[r2SCAN meta-GGA] CoIr3Pt4Si4 (I-42m): mass density = 14.67 g/cm3, average nearest-neighbor distance = 2.330 Å, length of lattice vector a = 5.371 Å, c-axis lattice parameter = 12.00 Å, mean bond length at the Co site for 12-fold coordination = 2.614 Å, mean bond length at the Ir site for 12-fold coordination = 2.702 Å
[HSE06 hybrid DFT] BiCa₃Na₃Sb₂ (P6̄2m): mass density = 4.015 g/cm3, average nearest-neighbor distance = 3.183 Å, length of lattice vector a = 8.053 Å, c-axis lattice parameter = 4.726 Å, mean bond length at the Ca site for 15-fold coordination = 3.724 Å
[r2SCAN meta-GGA] Chevrel-phase Mo₆S₈Sr: mass density = 5.276 g/cm3, average nearest-neighbor distance = 2.449 Å, mean bond length at the Mo site for 9-fold coordination = 2.572 Å
[HSE06 hybrid DFT] Mg4Se3S (R3m): mass density = 2.393 g/cm3, average nearest-neighbor distance = 2.470 Å, length of lattice vector a = 11.40 Å, c-axis lattice parameter = 6.776 Å, mean bond length at the Se site for 4-fold coordination = 2.573 Å, mean bond length at the S site for 4-fold coordination = 2.459 Å
[r2SCAN meta-GGA] Ti3Co3Ni2Al2 (C2/m): mass density = 6.561 g/cm3, average nearest-neighbor distance = 2.469 Å, length of lattice vector a = 12.39 Å, b-axis length = 4.102 Å, c-axis lattice parameter = 5.081 Å, β (conventional cell) = 105.5 °
[HSE06 hybrid DFT] Sr6Te3S2Se (C2): mass density = 4.405 g/cm3, average nearest-neighbor distance = 3.100 Å, length of lattice vector a = 7.879 Å, b-axis length = 13.63 Å, c-axis lattice parameter = 7.811 Å, β (conventional cell) = 109.0 °
[r2SCAN+D3(BJ)] S₂TeZr (Pm): mass density = 4.998 g/cm3, average nearest-neighbor distance = 2.518 Å, length of lattice vector a = 5.422 Å, b-axis length = 3.703 Å, c-axis lattice parameter = 9.478 Å, β (conventional cell) = 98.87 °
[r2SCAN meta-GGA] CoGeW (Pnma): mass density = 13.23 g/cm3, average nearest-neighbor distance = 2.395 Å, length of lattice vector a = 6.176 Å, b-axis length = 3.631 Å, c-axis lattice parameter = 7.059 Å, mean bond length at the W site for 11-fold coordination = 2.740 Å
[HSE06 hybrid DFT] O₂SrZn (P3₁21): mass density = 5.035 g/cm3, average nearest-neighbor distance = 2.058 Å, length of lattice vector a = 5.686 Å, c-axis lattice parameter = 6.537 Å, mean bond length at the Sr site for 4-fold coordination = 2.479 Å
[r2SCAN+D3(BJ)] ordered BiI₀.₅Br₂.₅ (P1): mass density = 5.281 g/cm3, average nearest-neighbor distance = 2.891 Å, length of lattice vector a = 7.186 Å, b-axis length = 7.241 Å, c-axis lattice parameter = 7.733 Å, mean bond length at the Br site for 2-fold coordination = 2.885 Å
[r2SCAN meta-GGA] CrMoNb (Imma): mass density = 8.623 g/cm3, average nearest-neighbor distance = 2.659 Å, length of lattice vector a = 5.021 Å, b-axis length = 5.185 Å, c-axis lattice parameter = 7.126 Å, mean bond length at the Cr site for 6-fold coordination = 2.527 Å
[DFT (PBEsol)] O₅VW (P4/n): mass density = 5.463 g/cm3, average nearest-neighbor distance = 1.736 Å, length of lattice vector a = 6.618 Å, c-axis lattice parameter = 4.368 Å, mean bond length at the W site for 4-fold coordination = 1.787 Å
[HSE06 hybrid DFT] CaN₄O₈Ta₄Zn₃ (P4̄2m): mass density = 8.239 g/cm3, average nearest-neighbor distance = 2.075 Å, length of lattice vector a = 5.345 Å, c-axis lattice parameter = 8.069 Å, mean bond length at the Ca site for 8-fold coordination = 2.556 Å, mean bond length at the Zn site for 8-fold coordination = 2.514 Å
[r2SCAN meta-GGA] Mg₂Pb₃Pd₈SnY₂ (Cm): mass density = 10.03 g/cm3, average nearest-neighbor distance = 2.782 Å, length of lattice vector a = 15.84 Å, b-axis length = 4.715 Å, c-axis lattice parameter = 8.187 Å, β (conventional cell) = 100.1 °
[r2SCAN meta-GGA] ordered In₀.₇₅Al₀.₁₂₅Ga₀.₁₂₅Sb (Amm2): mass density = 5.437 g/cm3, average nearest-neighbor distance = 2.737 Å, length of lattice vector a = 9.137 Å, b-axis length = 9.131 Å, c-axis lattice parameter = 12.88 Å, mean bond length at the Ga site for 4-fold coordination = 2.676 Å
[r2SCAN+rVV10] CoMn₂O₄S₂ (Cm): mass density = 4.238 g/cm3, average nearest-neighbor distance = 1.974 Å, length of lattice vector a = 15.36 Å, b-axis length = 2.889 Å, c-axis lattice parameter = 5.247 Å, β (conventional cell) = 90.90 °
[DFT (PBEsol)] ordered BaCoSi₀.₇₅Ge₀.₂₅ (I4mm): mass density = 5.203 g/cm3, average nearest-neighbor distance = 2.585 Å, length of lattice vector a = 5.545 Å, c-axis lattice parameter = 19.55 Å, mean bond length at the Si site for 4-fold coordination = 2.244 Å, mean bond length at the Ge site for 4-fold coordination = 2.321 Å
[HSE06 hybrid DFT] Bi₄Ni₄Ti₃ (I4̄2m): mass density = 9.507 g/cm3, average nearest-neighbor distance = 2.541 Å, length of lattice vector a = 5.990 Å, c-axis lattice parameter = 11.82 Å, mean bond length at the Ni site for 7-fold coordination = 2.568 Å
[r2SCAN meta-GGA] ordered SrPdSi₁.₅Ge₁.₅ (C2): mass density = 5.858 g/cm3, average nearest-neighbor distance = 2.628 Å, length of lattice vector a = 6.231 Å, b-axis length = 10.07 Å, c-axis lattice parameter = 6.237 Å, β (conventional cell) = 90.54 °
[HSE06 hybrid DFT] Br₆LiRbSn (P312): mass density = 3.498 g/cm3, average nearest-neighbor distance = 2.732 Å, length of lattice vector a = 6.987 Å, c-axis lattice parameter = 7.753 Å, mean bond length at the Br site for 2-fold coordination = 2.684 Å
[r2SCAN meta-GGA] Ag₂Pt₂Ta (Cm): mass density = 16.11 g/cm3, average nearest-neighbor distance = 2.739 Å, length of lattice vector a = 9.067 Å, b-axis length = 3.909 Å, c-axis lattice parameter = 6.434 Å, β (conventional cell) = 134.7 °
[r2SCAN meta-GGA] CoCu₄S₇SiSn (P1) (remark: not the ground state): mass density = 4.382 g/cm3, average nearest-neighbor distance = 2.241 Å, length of lattice vector a = 5.312 Å, b-axis length = 6.466 Å, c-axis lattice parameter = 8.359 Å, mean bond length at the Si site for 4-fold coordination = 2.163 Å
[r2SCAN meta-GGA] Co4Si3Ge (Cm): mass density = 6.835 g/cm3, average nearest-neighbor distance = 2.309 Å, length of lattice vector a = 11.18 Å, b-axis length = 3.615 Å, c-axis lattice parameter = 4.803 Å, β (conventional cell) = 100.5 °
[DFT (PBEsol)] LiAgScAlSe4 (I-4): mass density = 4.216 g/cm3, average nearest-neighbor distance = 2.461 Å, length of lattice vector a = 5.900 Å, c-axis lattice parameter = 11.37 Å, mean bond length at the Al site for 4-fold coordination = 2.396 Å, mean bond length at the Sc site for 4-fold coordination = 2.559 Å
[r2SCAN meta-GGA] Ag₁₆BiCa₄Sb₃ (P4̄3m): mass density = 8.061 g/cm3, average nearest-neighbor distance = 2.968 Å, length of lattice vector a = 7.973 Å, mean bond length at the Bi site for 16-fold coordination = 3.352 Å, mean bond length at the Sb site for 16-fold coordination = 3.340 Å
[r2SCAN meta-GGA] V4MoSn (Amm2): mass density = 7.811 g/cm3, average nearest-neighbor distance = 2.597 Å, length of lattice vector a = 3.209 Å, b-axis length = 4.353 Å, c-axis lattice parameter = 12.73 Å, mean bond length at the Mo site for 8-fold coordination = 2.666 Å
[r2SCAN meta-GGA] ordered PbSi₀.₅Ge₀.₅O₃ (Fm3̄m): mass density = 9.419 g/cm3, average nearest-neighbor distance = 2.014 Å, length of lattice vector a = 7.553 Å, mean bond length at the Si site for 6-fold coordination = 1.836 Å, mean bond length at the Ge site for 6-fold coordination = 1.940 Å
[DFT (PBEsol)] Ce₂CuMg₄Pt (Amm2): mass density = 6.106 g/cm3, average nearest-neighbor distance = 2.791 Å, length of lattice vector a = 8.147 Å, b-axis length = 4.253 Å, c-axis lattice parameter = 9.984 Å, mean bond length at the Ce site for 13-fold coordination = 3.274 Å
[HSE06 hybrid DFT] Al5Ga3As6Sb2 (Cm): mass density = 4.418 g/cm3, average nearest-neighbor distance = 2.480 Å, length of lattice vector a = 13.46 Å, b-axis length = 8.175 Å, c-axis lattice parameter = 9.768 Å, β (conventional cell) = 133.5 °
[DFT (PBEsol)] CoCrO₄ (Cmcm): mass density = 4.650 g/cm3, average nearest-neighbor distance = 1.709 Å, length of lattice vector a = 5.393 Å, b-axis length = 7.918 Å, c-axis lattice parameter = 5.852 Å, mean bond length at the Co site for 6-fold coordination = 1.904 Å [measured: a = 5.524, b = 8.308 Å (powder, X-ray diffraction, on the paper's own axes); CoCrO4 (phase not stated): density = 4 g/cm³ (298 K)]
[HSE06 hybrid DFT] GeK₂PbSe₄Sn (Cm): mass density = 4.861 g/cm3, average nearest-neighbor distance = 2.803 Å, length of lattice vector a = 17.45 Å, b-axis length = 4.095 Å, c-axis lattice parameter = 8.584 Å, β (conventional cell) = 118.0 °
[r2SCAN meta-GGA] AgAu₂BiCa₄ (R3̄m): mass density = 6.803 g/cm3, average nearest-neighbor distance = 3.090 Å, length of lattice vector a = 5.104 Å, c-axis lattice parameter = 28.27 Å, mean bond length at the Ag site for 8-fold coordination = 3.220 Å, mean bond length at the Au site for 8-fold coordination = 3.181 Å